PBEsol run on chalcopyrite CuInS2 (I-42d) finished: volume = 20.7 Å³ per atom; vs measured: volume = 21.04 Å³/atom (diffraction)
r²SCAN run on Au2RbPSe4 (I222, No. 23) finished: volume = 29.7 Å³ per atom
LDA run on TlSe-type InGaSe2 (I4/mcm) finished: volume = 24.1 Å³ per atom
r²SCAN run on La2Mo2C3 (C2/m) finished: volume = 16.5 Å³ per atom
r²SCAN run on Al3Sc5 (P4/mmm, No. 123) finished: volume = 20.7 Å³ per atom
SevenNet-0 (machine-learned potential) run on Al5NiPt2Co2 (Amm2, No. 38) (remark: doubtful: it relaxed to a cell whose proportions differ from the given one's by over 8%) finished: volume = 13.0 Å³ per atom
r²SCAN run on YSO (Cmce) finished: volume = 16.6 Å³ per atom
WC run on ordered Na0.125Li0.875 (Im-3m, No. 229) finished: volume = 22.4 Å³ per atom
PBEsol run on Al3PAs2 (Imm2, No. 44) finished: volume = 22.1 Å³ per atom
PET-OMat-S (machine-learned potential) run on Ni2PtCo5 (Cm, No. 8) finished: volume = 11.6 Å³ per atom
PBEsol run on Zn3Hg2MgCaS7 (Cm, No. 8) finished: volume = 22.7 Å³ per atom
optB88-vdW run on PbGaPtBaGe (Aem2, No. 39) finished: volume = 25.5 Å³ per atom
PET-OMat-S (machine-learned potential) run on RbInSbH (R3m) finished: volume = 31.7 Å³ per atom
HSE06 run on BiCuSrSe3 (P21/m, No. 11) finished: volume = 26.6 Å³ per atom
PBEsol run on Al3CoSc2 (P63/mmc, No. 194) finished: volume = 16.2 Å³ per atom
r²SCAN+SOC run on Ru2CuAl3 (P4/nmm) finished: volume = 13.1 Å³ per atom
PET-OMat-S (machine-learned potential) run on Zn4VTi (P4/mmm, No. 123) finished: volume = 14.5 Å³ per atom
HSE06 run on ordered KSbS0.5TeSe0.5 (P1, No. 1) finished: volume = 37.4 Å³ per atom
r²SCAN+rVV10 run on IrRu3 (P63/mmc, No. 194) finished: volume = 13.6 Å³ per atom
r²SCAN run on Al2CuAsSe2 (I-4m2, No. 119) finished: volume = 22.0 Å³ per atom
PBEsol run on Bi2Sc4O (I4/mmm, No. 139) finished: volume = 20.2 Å³ per atom
HSE06 run on ZnCaP (C2/m, No. 12) finished: volume = 21.4 Å³ per atom
r²SCAN run on TiCuNaF6 (P312, No. 149) finished: volume = 12.0 Å³ per atom
Stillinger-Weber (force field) run on Hg4ZnSe2Te3 (Imm2) finished: volume = 30.2 Å³ per atom
r²SCAN run on MgHg4S4Te (I-4m2) finished: volume = 27.1 Å³ per atom
PBEsol run on YAlCO (P63mc) finished: volume = 13.2 Å³ per atom
PET-OMat-S (machine-learned potential) run on Pt2YLa (Amm2, No. 38) finished: volume = 23.9 Å³ per atom
PET-OMAD-S (machine-learned potential) run on IrAsTe (P21/c) finished: volume = 20.5 Å³ per atom
r²SCAN+SOC run on AgCuPt3Ti (Pm, No. 6) finished: volume = 14.8 Å³ per atom
PET-OMat-S (machine-learned potential) run on Pb7SnS2Se2Te4 (I4mm, No. 107) finished: volume = 32.0 Å³ per atom
SevenNet-0 (machine-learned potential) run on MnCrVTi (P4mm, No. 99) finished: volume = 12.7 Å³ per atom
PBEsol run on MnFe3Ni (Fmm2) finished: volume = 10.7 Å³ per atom